Computed values

Calculations on AlCl3 [C2/m] (-0.5% uniaxial strain along [010]) with PET-OMAD-S+D3(BJ) (machine-learned potential) yield an atomic volume of 21.0 Å3/atom. In experiments on unstrained AlCl3 (C2/m), the volume is 22.09 Å³/atom (diffraction).
With PET-OMat-S (machine-learned potential), we obtain for niobium monosulfide (NbS) [P-6m2] an atomic volume of 15.8 Å3/atom. Experiment gives it a volume of 15.55 Å³/atom (diffraction).
Calculations on MgZnO2 [P3m1] (-1.5% biaxial strain in the (0001) plane) with rigid-ion Morse (force field) yield an atomic volume of 11.7 Å3/atom.
Calculations on VIr5Ag2B2 [P4/mbm] with DFT (PBE) yield an atomic volume of 13.5 Å3/atom.
Calculations on germanium carbide (GeC) [Cm] with PET-OMat-S (machine-learned potential) yield an atomic volume of 14.5 Å3/atom.
Calculations on NiZnSe2 [R-3m] (-2.4% biaxial strain in the (0001) plane) with PET-OMat-S (machine-learned potential) yield an atomic volume of 17.0 Å3/atom.
With CHGNet 0.3.0 (machine-learned potential), we obtain for lanthanum diantimonide (LaSb2) [Cmcm] (+0.5% biaxial strain in the (001) plane) (remark: doubtful: it relaxed to a cell whose proportions differ from the given one's by over 8%) an atomic volume of 30.3 Å3/atom.
Calculations on NiAl2 [P21/m] with PET-OMat-S (machine-learned potential) yield an atomic volume of 13.6 Å3/atom.
With DFT (PBEsol), we obtain for ordered ScGa0.5Al0.5O3 [P-6m2] (-1.2% uniaxial strain along [11-20]) an atomic volume of 10.6 Å3/atom.
With DFT-LDA, we obtain for B2 cobalt aluminide [Pm-3m] (-1% biaxial strain in the (001) plane) an atomic volume of 10.7 Å3/atom.
With DFT-LDA, we obtain for HfSnO4 [Cmmm] an atomic volume of 12.0 Å3/atom.
With PET-OMAD-S (machine-learned potential), we obtain for ordered InSb0.5As0.5 [P-4m2] (+2% biaxial strain in the (001) plane) an atomic volume of 31.8 Å3/atom.